Simulation summary

mTASK run on Mg3VO4 (P2/c), -1.2% isotropic strain within the (100) plane finished: maximum local spin moment = 2.720 μ_B
r²SCAN+D3(BJ) run on CdI2-type vanadium diiodide, under uniaxial strain of -1.5% in the [1-100] direction finished: maximum local spin moment = 2.808 μ_B, ΔE vs. the undeformed cell = 1.275 meV atom⁻¹, axial stress under uniaxial loading (tensile positive) = -0.843 GPa
HISS run on AgCuF6 (R-3), -1.2% isotropic strain within the (11-20) plane finished: maximum local spin moment = 1.331 μ_B, ΔE vs. the undeformed cell = 1.296 meV atom⁻¹, half-trace of the in-plane stress tensor (compression negative) = -1.402 GPa
HSE12 run on Ir3WO8 (Immm) finished: maximum local spin moment = 0.371 μ_B
PBEsol run on CrIr3 (R-3m) (remark: doubtful: two programs disagree under PBEsol) finished: maximum local spin moment = 1.579 μ_B
HISS run on DyFe2O6 (P-31m) finished: maximum local spin moment = 4.915 μ_B
r²SCAN+D3(BJ)-ATM run on Cs2KMoBrF5 (I4mm) finished: maximum local spin moment = 1.955 μ_B
HISS run on V2SSe2Te (P3m1) finished: maximum local spin moment = 1.770 μ_B
optB86b-vdW+U run on RbFeSe2 (C2/c) finished: maximum local spin moment = 3.640 μ_B [observed: ordered moment 2.66 μB (powder, for Fe, neutron diffraction)]
PBEsol+SOC run on LiFeHf2O6 (R3) finished: maximum local spin moment = 3.996 μ_B, magnitude of the largest atomic orbital magnetic moment = 0.016 μ_B
AM05+SOC run on SrVF6 (R-3m), constrained to the BaVF6 lattice finished: maximum local spin moment = 0.960 μ_B, magnitude of the largest atomic orbital magnetic moment = 0.094 μ_B
r2SCAN run on SrCu3O4 (Cmmm), under uniaxial strain of -1% in the [010] direction finished: maximum local spin moment = 0.572 μ_B, ΔE vs. the undeformed cell = 1.193 meV atom⁻¹, axial stress under uniaxial loading (tensile positive) = -2.876 GPa
r²SCAN+rVV10 run on SrMn2As2 (I4/mmm), pressurized to 0.5 GPa finished: maximum local spin moment = 3.958 μ_B [observed: SrMn2As2 (trigonal CaAl2Si2-type, P-3m1) at ambient pressure: ordered moment 3.6 μB (for Mn, neutron diffraction)]
LAK run on Sr2FeTaO6 (Fm-3m) (remark: not the ground state) finished: maximum local spin moment = 4.183 μ_B
r2SCAN run on Sc2CuO4 (P4/ncc) (remark: not the ground state) finished: maximum local spin moment = 0.601 μ_B
HSE12s run on EuAgSF (P4/nmm) finished: maximum local spin moment = 6.894 μ_B